Task: estimate the r²SCAN result for tetragonal ordered MgS0.6Se0.4 (space group I-4m2, #119).
Answer: mass density 2.604 g/cm³, mean NN distance 2.488 Å, length of lattice vector a 4.083 Å, c-axis length 28.74 Å and mean distance d_avg of the 4 nearest atoms from the Mg site 2.497 Å

Experimentally, WO3 (P21/c) has a volume of 13.24 Å³/atom (diffraction).
Task: estimate the PET-OMAD-S (machine-learned potential) result for ReO3-type WO3.
Answer: volume 13.8 A^3/atom